GeTiO4 (space group Cmmm), on the lattice of GeSiO4 by AK13 => calculated VBM–CBM gap 2.16 eV
Al$_{2}$NP (space group Pmn2$_{1}$), -1.5% isotropic strain within the (001) plane by r2SCAN0 => calculated VBM–CBM gap 1.94 eV
AuInTe2 (space group P-4m2) by PBEsol => min. optical phonon freq. at Γ (imag. as negative) 24.54 cm-1
Sr$_{2}$HgO$_{2}$Br$_{2}$ (space group C2/m) by WC => elastic-constant Debye temperature T$_{D}$ 204.3 K
C40 CrSi2 (space group P6222), +4.5% uniaxial strain along [11-20], other dimensions held by MACE-MPA-0 (machine-learned potential) (remark: without LO-TO splitting) => highest optical phonon frequency at Γ 397 cm-1; vs observed: unstrained CrSi2 (P6422): highest zone-centre phonon = 456 cm⁻¹ (single crystal, 295 K, circularly polarised Raman)
ordered Ba$_{0.8}$Ca$_{0.2}$Se (space group R$\bar{3}$m), +2.25% shear deformation between [0001] and [1$\bar{1}$00] by PET-MAD-S 1.6 (machine-learned potential) => strain energy per atom 1.786 meV/atom, tangential stress 0.740 GPa
TaAgGa (space group P4/nmm), in the unit cell of VAgGa by AM05 => DOS near E$_{F}$ (about ±0.2 eV) 0.552 states/eV per atom
CsTaOBrCl$_{3}$ (space group P1) by r2SCAN => highest Γ-point phonon frequency of the simulation cell 634.2 cm-1, enthalpy of mixing ΔH$_{mix}$ from the C2 end members CsTaOCl$_{4}$ and CsTaOBr$_{4}$ 4.607 meV/atom
LaYCu2S4 (space group P-3m1) by optB88-vdW => average volume per atom 27.7 Å³ per atom
Ga4PAs2Sb (space group R3m) by PBEsol => arithmetic mean of the Voigt and Reuss shear moduli 38.32 GPa, VRH Young's modulus 96.27 GPa, elastic modulus C$_{11}$ 120.9 GPa, elastic modulus C$_{12}$ 42.54 GPa, elastic modulus C$_{13}$ 32.43 GPa, elastic modulus C$_{33}$ 135.5 GPa
HfTaNb$_{2}$C$_{2}$ (space group P3m1) by mBEEF => DOS near E$_{F}$ (about ±0.2 eV) 0.601 states/eV per atom
Cr$_{4}$N (space group Cmmm), under an applied pressure of 7.5 GPa by PBEsol => average volume per atom 9.9 Å³ per atom
LaAuO2 (space group R-3m), +1% biaxial strain in the (0001) plane by HSE06 => calculated E$_{g}$^dir 3.773 eV, strain energy per atom 1.972 meV/atom, average in-plane stress (σ$_{xx}$ + σ$_{yy}$)/2 (tensile > 0) 1.616 GPa
CsKYInCl$_{6}$ (space group R3) by optB88-vdW => formation energy per atom -2.21 eV/atom
PtNi$_{2}$Ga (space group I$\bar{4}$m2) by MACE-MPA-0 (machine-learned potential) => average volume per atom 12.8 Å³ per atom
ordered Al$_{1.5}$Ga$_{0.5}$S$_{3}$ (space group P1) by PET-OMat-S+D3(BJ) (machine-learned potential) => arithmetic mean of the Voigt and Reuss shear moduli 28.02 GPa, VRH Young's modulus 67.88 GPa, highest Γ-point phonon frequency of the simulation cell 502.8 cm-1, enthalpy of mixing ΔH$_{mix}$ from the Cc end members Ga$_{2}$S$_{3}$ and Al$_{2}$S$_{3}$ 1.771 meV/atom, ν$_{H}$ 0.211, longitudinal sound velocity v$_{l}$ (polycrystalline) 5.314 km s⁻¹
NiCo$_{2}$Sn$_{2}$ (space group P3m1) by r2SCAN+rVV10 => calculated VBM–CBM gap 0.00 eV
Ba$_{2}$ZnIn (space group Fm$\bar{3}$m) by LDA => average volume per atom 33.1 Å³ per atom
C (space group Fd-3m) by HSE06 => calculated E$_{g}$^dir 7.005 eV; vs observed: smallest direct gap = 7.3 eV (ultraviolet reflectance with Kramers-Kronig analysis)
TiMoGe (space group Pmmn) by r2SCAN => formation energy per atom -0.46 eV/atom
In$_{2}$Al$_{4}$As$_{3}$PSb$_{2}$ (space group C2) by PET-MAD-S 1.6 (machine-learned potential) => arithmetic mean of the Voigt and Reuss shear moduli 30.71 GPa, VRH Young's modulus 78.67 GPa, highest Γ-point phonon frequency of the simulation cell 374.3 cm-1, enthalpy of mixing ΔH$_{mix}$ from the Imm2 end members InAl$_{2}$P$_{2}$Sb and InAl$_{2}$As$_{2}$Sb -0.044 meV/atom, ν$_{H}$ 0.281, empirical Vickers hardness estimate 4.638 GPa
LaAgSeTe (space group R$\bar{3}$m) by r2SCAN => min. optical phonon freq. at Γ (imag. as negative) 18.87 cm-1
Ca$_{2}$CdIBr$_{5}$ (space group Cm) by SevenNet-l3i5+D3(BJ) (machine-learned potential) => average volume per atom 32.3 Å³ per atom
PdCo3GeSi3 (space group R3) by N12 => DOS near E$_{F}$ (about ±0.2 eV) 0.433 states/eV per atom
L12 PtPd3 (space group Pm-3m) by r2SCAN+SOC => average volume per atom 15.0 Å³ per atom
HfTa$_{2}$W$_{3}$ (space group P$\bar{3}$m1) by r2SCAN => mass density 17.55 g/cm^3, mean nearest-neighbor separation 2.766 angstrom, lattice constant a 4.618 angstrom, lattice parameter c 5.595 angstrom, mean Hf-site bond distance (CN = 8) 2.829 angstrom
SrZnO$_{2}$ (strontium zincate) (space group Cmcm) by PBEsol (remark: without LO-TO splitting) => highest optical phonon frequency at Γ 639 cm-1
MnFe$_{2}$Ni (space group I4/mmm), +1% isotropic strain within the (001) plane by r2SCAN (remark: doubtful: it relaxed to a cell whose proportions differ from the given one's by over 8%) => calculated VBM–CBM gap 0.00 eV
Ni$_{2}$AgCuIn$_{2}$ (space group P3m1), -3% isotropic strain within the (11$\bar{2}$0) plane by PBEsol => average volume per atom 14.4 Å³ per atom
alpha-Ta2C (space group P-3m1), +0.8% biaxial strain in the (11-20) plane by HSE06 => average volume per atom 13.9 Å³ per atom; vs observed: unstrained Ta2C (P-3m1): volume = 13.77 Å³/atom (293 K, diffraction)
HfNi$_{2}$Si$_{2}$ (space group I4/mmm) by PET-OMat-S (machine-learned potential) => average volume per atom 13.5 Å³ per atom
Ge$_{2}$Bi$_{2}$Se$_{5}$ (space group R3m) by r2SCAN+rVV10 => formation energy per atom -0.29 eV/atom